With LAK, we obtain for a neutral Si interstitial in GeCSi10 [P1] (48-atom cell) a calculated widest gap near the Fermi level of 0.716 eV and a calculated gap between filled and empty levels of 0.716 eV.

Calculations on Cd2HgSeTe2 [P3m1] with HSE06 hybrid DFT yield a calculated widest gap near the Fermi level of 0.389 eV and a calculated gap between filled and empty levels of 0.389 eV.

Calculations on C4PbSi3 [P3m1, No. 156] with DFT (PBEsol) yield a mean electron mass of 0.34 m_e.

With r²SCAN+rVV10, we obtain for Fe on the Ni site in Al3CuNiPt [R3m, No. 160] (1 of 4 replaced) a substitution energy of 0.24 eV.

Calculations on 1T-PtSe2 [P-3m1] with DFT-LDA yield a density of states within about 0.2 eV of the Fermi level of 0.252 states/eV per atom.

With PET-MAD-S 1.6 (machine-learned potential), we obtain for C3Hf2N5Zr6 [C2, No. 5] a shear modulus (Hill average) of 156.2 GPa, a Young's modulus (Hill average) of 375.2 GPa, a highest zone-centre vibration of the computed cell of 600.2 cm⁻¹ and an energy of mixing from HfZr3N4 and HfZr3C4 in the I4/mmm structure of -66.38 meV/atom.

With DFT (PBE), we obtain for a neutral B interstitial defect in CNbTa [P3m1, No. 156] (cell size N_atoms = 27) a density of states within about 0.4 eV of the Fermi level of 0.362 states/eV per atom.

Calculations on the (110) face of B2 AlRh (film thickness 6.4 Å) with DFT-LDA yield a density of states within about 0.2 eV of the Fermi level of 0.504 states/eV per atom.

With DFT (PBEsol), we obtain for the (110) face of CsCl-type MgY (film thickness 8.1 Å) (remark: doubtful: it includes the strain energy of another functional's geometry) a surface energy of 1.03 J/m2.

Calculations on alpha-Zr [P63/mmc] with PET-MAD-S 1.6 (machine-learned potential) yield a volume of 23.6 Å³/atom. Experiment gives it a volume of 23.28 Å³/atom (diffraction).

With DFT (PBE), we obtain for the (100) surface of Pb2SSe [Pmmn] (8.6 Å film) an electron affinity of 3.43 eV.

With HSE06@PBE, we obtain for the (110) face of Br2Cs2I4Sn [Imm2, No. 44] (film thickness 19.8 Å) a calculated smallest direct gap of 1.211 eV. When Br2Cs2I4Sn (alloy, Fm-3m) is measured, the optical gap is 1.4 eV (film, UV-vis-NIR absorption edge).